DFT results

We ran DFT (PBE) on Ni$_{3}$PdFe$_{3}$Mn in #99 and found that its lattice constant a is 2.620 Å, its lattice constant c is 14.26 Å, its density is 8.568 g/cm³, its mean distance to the nearest neighbour is 2.534 Å, its shortest distance from Pd to its first shell of neighbours is 2.620 Å and its longest distance from Pd to its first shell of neighbours is 2.737 Å.
When FeS in I-4m2 is calculated with DFT (PBE), the volume is 16.8 Å³/atom. Experiment gives FeS (P-62c) a volume of 15.08 Å³/atom (294 K, diffraction).
We ran DFT (LDA) on Ni$_{2}$CoFe in #8 ((001) plane strained biaxially by +1%) (remark: doubtful) and found that its magnetic moment is 1.30 μB/atom.
We ran DFT (PBEsol) on MoW$_{2}$Si$_{6}$ in #21 (under biaxial strain of +1.5% in the (001) plane, other dimensions fixed) (remark: without LO-TO splitting) and found that its highest zone-center phonon is 410 cm-1.
When ordered Ni$_{2}$Ge$_{0.5}$Si$_{0.5}$ in #31 is calculated with DFT (PBEsol), the longest distance from Ge to its first shell of neighbours is 2.681 Å.
When ordered Ba$_{0.5}$Sr$_{0.5}$TiO$_{3}$ in #25 (+1.5% axial strain in the [100] direction) is calculated with CHGNet 0.3.0 (machine-learned potential), the energy relative to the unstrained cell is 1.614 meV/atom and the uniaxial stress, positive in tension is 2.618 GPa.
When LaH$_{2}$F in #191 (-3% axial strain in the [11-20] direction) is calculated with HSE06@PBE, the calculated smallest direct gap is 3.130 eV.
We ran DFT (PBEsol) on AlIn$_{2}$Cu$_{3}$O$_{6}$ in #12 and found that its formation energy is -1.42 eV/atom.
When AlAgGd in #11 is calculated with PBE+U, the largest spin moment on one atom is 6.980 μB.
We ran RPBE on LiFePO4 in I-4 and found that its magnetic moment is 0.57 μB/atom. In the lab, LiFePO4 (orthorhombic olivine, Pnma) shows a saturation moment per atom of 0.6286 μB (single crystal, in a saturating field, 5 K, pulsed-field magnetization).
We ran DFT (PBEsol) on GaAlN2 in P3m1 and found that its density is 4.743 g/cm³, its mean distance to the nearest neighbour is 1.910 Å, its lattice constant a is 3.147 Å, its lattice constant c is 15.28 Å and its mean distance from the N site to its 4 nearest neighbours is 1.922 Å.
We ran DFT (PBE) on AlCo$_{3}$ in #164 (-1% axial strain in the [11-20] direction) and found that its volume is 11.5 Å³/atom.